Simulation summary

Crystal, Symmetry, System, Theory, Volume [Å^3/atom], observed
K2SbNbO6, No. 25, -, PET-OMat-S (machine-learned potential), 13.3, -
Co2PSb, No. 187, -, LDA, 13.8, -
CaTaB4C4, No. 83, -, GGA-PBEsol, 9.0, -
CdZnTe2, No. 115, -, GGA-PBEsol, 30.7, -
MnCoSn2, No. 10, -, GGA-PBEsol, 17.3, -
HT-clinoenstatite MgSiO3, -, -0.5% biaxial strain in the (010) plane, GGA-PBE, 10.4, unstrained MgSiO3 (Pbca): volume 10.42 Å³/atom (diffraction)
Ge5SiN8, No. 166, +3% biaxial strain in the (0001) plane, PET-OMat-S+D3(BJ) (machine-learned potential), 10.2, -
Ti9Nb, No. 187, +1.5% uniaxial strain along [0001], r²SCAN, 17.5, -